Simulation summary

L12 AuCu3 (Pm-3m), at 8 GPa by EAM (force field) => volume 13 Å³/atom [measured: AuCu3 (Pm-3m) at ambient pressure: volume = 13.08 Å³/atom (diffraction)]